Within GGA-PBE, LiCuAl2S4 (space group I-4) is found to have a net magnetization of 0.00 μ_B/atom. La3Fe2Ta2O12 (space group #1) was studied in GGA-PBE, where its volume equals 13.4 A^3/atom. Mg3NF3 (space group #221) was studied in r²SCAN, where its formation energy from the elements equals -2.81 eV per atom. La2NiPt (space group #38) was studied in r²SCAN, where its elastic shear modulus equals 18 GPa and its modulus of elasticity equals 51 GPa. LiBaBr3 (space group #62) was studied in HSEsol, where its calculated smallest direct gap equals 5.92 eV, its ρ equals 4.52 g/cm3 and its E_compound − E_competing phases equals 5 meV/atom. Within PBE+U, beta-NaFeO2 is found to have a net magnetization of 0.00 μ_B/atom. Measurements on NaFeO2 (R-3m) find a saturation moment per atom of 1.25 μB (in a saturating field, pulsed-field magnetization to 25 T). TiMnSb (space group #129) was studied in r²SCAN, where its volume equals 18.5 A^3/atom. CsMn2PO (space group #63) was studied in r2SCAN+rVV10, where its formation energy from the elements equals -1.16 eV per atom. MgGeO3 ilmenite was studied in r2SCANh, where its volume equals 9.6 A^3/atom. In experiments on it, the volume is 9.67 Å³/atom (diffraction). Within r2SCAN+rVV10, PbLa2Se4 (space group I-42d) is found to have an elastic shear modulus of 29 GPa and a modulus of elasticity of 76 GPa. Rb2NaMnF6 (space group #139) was studied in HSE, where its calculated Eg equals 3.56 eV. Within HSE, Cu2InGaSe4 (space group #82) is found to have a calculated Eg of 1.12 eV. SrNi4P2 (space group #136) was studied in r²SCAN, where its formation energy from the elements equals -0.58 eV per atom. YCuZn3Te5 (space group P3m1) was studied in r²SCAN, where its volume equals 28.4 A^3/atom. Within HSE, Na2NiF6 (space group P321) is found to have a net magnetization of 0.00 μ_B/atom. Within r2SCAN+U, RbFeO2 (space group #167) is found to have a ρ of 4.22 g/cm3 and an E_compound − E_competing phases of 6 meV/atom. Within r²SCAN, PbO (space group #225) is found to have a net magnetization of 0.00 μ_B/atom. AgBaCuO4 (space group #12) was studied in r²SCAN, where its net magnetization equals 0.00 μ_B/atom. Within r2SCAN+rVV10, Hf3Te4S (space group #164) is found to have a calculated Eg of 0.00 eV. W3MoSi8 (space group #21) was studied in r²SCAN, where its K0 equals 232 GPa. AsCl5 (space group #59) was studied in r2SCAN+D4, where its lattice energy (E_latt) equals 58.0 kJ mol⁻¹. Within r²SCAN, half-Heusler NbFeBi (space group #216) is found to have a net magnetization of 0.00 μ_B/atom. BaNiH3 (space group #221) was studied in r²SCAN, where its volume equals 11.3 A^3/atom. SrPb2NiO6 (space group R3) was studied in r2SCAN+U, where its net magnetization equals 0.00 μ_B/atom. Within GGA-PBE, α-KO2 (space group I4/mmm) is found to have a volume of 17.7 A^3/atom. When KO2 (I4/mmm) is measured, the volume is 18.16 Å³/atom (diffraction). Sc3Ni (space group #182) was studied in GGA-PBE, where its net magnetization equals 0.00 μ_B/atom. Within r²SCAN, Sc2RhSi2 (space group C2/m) is found to have a formation energy from the elements of -1.04 eV per atom. Within rev-vdW-DF2, YThTeBr5 (space group #6) is found to have a volume of 30.1 A^3/atom. LiAgO2 (space group #11) was studied in r2SCAN+rVV10, where its calculated Eg equals 0.80 eV. Cs2SnI2Br4 (space group #139) was studied in r2SCAN+rVV10, where its net magnetization equals 0.00 μ_B/atom. Within r²SCAN, MgZn3Te4 (space group #115) is found to have a net magnetization of 0.00 μ_B/atom. Within HSE, CsTl4Br5 (space group P4/mmm) is found to have a calculated smallest direct gap of 2.97 eV.